chalcopyrite zinc tin diphosphide, +0.8% (100) biaxial strain | DD-r2SCANH+SOC | computed smallest direct gap 1.601 eV [expt.: unstrained ZnSnP2 (I-42d): band gap 1.66 eV]
RbNaS (space group P4/nmm), -1% uniaxial deformation along [001] | DFT-LDA | volume 26 Å³ per atom [expt.: unstrained RbNaS (P4/nmm): volume 27.78 Å³/atom (diffraction)]
MoRu5 (space group P-62m) | r2SCAN meta-GGA | volume 14 Å³ per atom
ScAl$_3$N$_4$ (space group Pm), (100)-plane biaxial strain: +3%, cell clamped out of plane | PET-OMat-S+D3(BJ) (machine-learned potential) | energy relative to the unstrained cell 26.36 meV/atom | mean in-plane stress, positive in tension 11.70 GPa
SrAg$_2$Se$_2$ (space group P-3m1) | BLYP | formation energy -0.9 eV per atom
Ba2Zn3 (space group R-3m) | r2SCAN+SOC | density of states within about 0.2 eV of the Fermi level 1.077 states/eV per atom
RhPt$_3$Zn$_4$ (space group P4/mmm) | HSE06 hybrid DFT | volume 14 Å³ per atom
ZrTi$_3$Si$_4$ (space group Cm), +2% uniaxial deformation along [100] | vdW-DF-cx | computed band gap 0.0 eV
rhombohedral Cd4SSeTe2 (space group R-3m, rhombohedral), at 1.5 GPa | HSE06 hybrid DFT | computed band gap 0.0 eV
Ti$_2$NiSi$_2$ (space group P4/mbm) | DFT (PBEsol) | lowest optical phonon at the zone centre (negative if imaginary) 138.3 cm⁻¹ | resistivity from phonons at 300 K (in the basal plane) 53.91 μΩ cm | resistivity from phonons at 300 K (along c) 50.06 μΩ cm | electron-phonon coupling constant λ 0.248 | electrons' mean free path at 300 K 4.624 nm
TaPt$_2$SSe$_5$ (space group P3m1), at 2 GPa | r2SCAN+D3(BJ) | lattice constant a 3.603 Å | lattice constant c 16.29 Å | density 9.051 g/cm³ | mean distance to the nearest neighbour 2.505 Å | shortest distance from S to its first shell of neighbours 2.403 Å | longest distance from S to its first shell of neighbours 2.403 Å
AcCuOTe (space group P4/nmm), -1% (001) biaxial strain | MACE-MPA-0 (machine-learned potential) | energy relative to the unstrained cell 1.720 meV/atom | mean in-plane stress, positive in tension -1.271 GPa